- AlGaN$_3$Sc [I4mm], (110) facet, 6.5 Å film: DFT-LDA ionization energy 4.50 eV
- Al$_3$In$_5$P$_2$Sb$_6$ [Pm], neutral In-on-Sb antisite (InSb) (site 4 of 6), 32-atom cell, from the pure elements: DFT (PBEsol) (remark: doubtful) formation energy 1.42 eV
- gallium orthophosphate [I$\bar{4}$], neutral interstitial P (P$_{\mathrm{i}}$), 30-atom cell: DFT (PBEsol) net magnetic moment of the simulation cell (spin only) 1 μ_B, maximum local spin moment 0.252 μ_B
- AgAl [R-3m], (10-11) surface, 5.1 Å film: DFT-LDA (remark: doubtful: it includes the strain energy of another functional's geometry) specific surface energy 1.10 J m-2
- MoSeTe$_3$W [Pmm2]: DFT (PBE) (remark: doubtful: it includes the strain energy of another functional's geometry) excess enthalpy over a mechanical mixture of Pmm2 Mo$_2$SeTe$_3$ and Pmm2 W$_2$SeTe$_3$ -2.859 meV per atom
- 2H-silicon carbide [P6$_3$mc], (10$\bar{1}$0) facet, 13.3 Å film, hydrogen-capped: PBE+D3 (remark: doubtful: it includes the strain energy of another functional's geometry) surface energy γ relative to the bulk crystal and gas-phase H$_2$ 0.072 J m-2
- Mg$_5$O$_7$Zn$_2$ [C2/m]: HSE06@PBE calculated band gap 4.64 eV
- TiSiO4 [Cmmm], (010) surface, 15.7 Å film: PBEsol+U ionization energy 7.41 eV
- BiC$_2$V, 2D sheet: DFT (PBEsol) cell length a 3.334 angstrom, average nearest-neighbor distance 2.016 angstrom, thickness between the outermost atoms 3.425 angstrom, mean bond length at the Bi site for 3-fold coordination 2.259 angstrom
- 1T-tin(IV) sulfide, 2D sheet, 4 layers: PBE+D3(BJ) energy of cleavage 0.33 J m-2
- tin(IV) selenide [Fdd2]: r2SCAN meta-GGA mean atomic volume 32.4 Å³/atom; vs lab value: SnSe2 (P-3m1): volume = 25.73 Å³/atom (diffraction)
- AgLi$_2$P [P6$_3$/mmc], Cd at the Li position (CdLi), 6.25% Cd: DFT (PBEsol) average DOS within approximately ±0.4 eV of the Fermi level 0.103 states/eV per atom
- NbP [P-6m2], (11-20) surface, 10.0 Å film: DFT-LDA average DOS within approximately ±0.2 eV of the Fermi level 0.595 states/eV per atom
- rhombohedral Bi [R-3m], (11-20) surface, 11.5 Å film: PBEsol+D3(BJ) (remark: doubtful) work function φ 4.31 eV; vs lab value: Bi (R-3m): work function = 4.22 eV (relatively uncertain value, photoemission)
- tetragonal sodium tetrahydroborate [P4$_2$/nmc], (001) facet, 8.7 Å film: HSE06 hybrid DFT CBM depth below vacuum 0.77 eV
- Al$_2$Mo$_3$Nb$_3$ [Pmm2], Ge at the Al position (GeAl) (site 1 of 2), 25% Ge: SCAN (remark: doubtful) average DOS within approximately ±0.4 eV of the Fermi level 0.672 states/eV per atom
- ordered Mg$_{0.6}$Zn$_{0.4}$O [C2/m], (100) facet, 8.6 Å film: MACE-MPA-0 (machine-learned potential) specific surface energy 2.15 J m-2
- LaTe$_6$Y [Amm2], 2D sheet, 1 layer: DFT (PBE) average DOS within approximately ±0.2 eV of the Fermi level 0.235 states/eV per atom
- CuSSe [Pmn2$_1$]: PBE+D3(BJ) (remark: doubtful: it includes the strain energy of another functional's geometry) heat of formation -0.14 eV per atom
- Al$_2$LiNaS$_4$ [P3m1], (11$\bar{2}$0) facet, 5.8 Å film: DFT (PBE) ionization energy 5.82 eV
- ThCr2Si2-type As$_2$BaPd$_2$, Pt at the Pd position (PtPd), 1 in 10: optB88-vdW (remark: doubtful: it includes the strain energy of another functional's geometry) ΔE$_{sub}$ 0.10 eV
- cubic gallium(III) arsenide, (110) facet, 12.2 Å film: DFT (PBE) CBM depth below vacuum 4.04 eV; vs lab value: electron affinity = 4.07 eV (single crystal, (110) face, photoelectric threshold minus gap)
- bromellite (beryllia), (10$\bar{1}$0) facet, 7.0 Å film: DFT (PBEsol) specific surface energy 1.50 J m-2
- tetragonal potassium niobium oxide, Sr at the K position (SrK), 1 in 8: DFT (PBE) (remark: doubtful: it includes the strain energy of another functional's geometry) ΔE$_{sub}$ -2.22 eV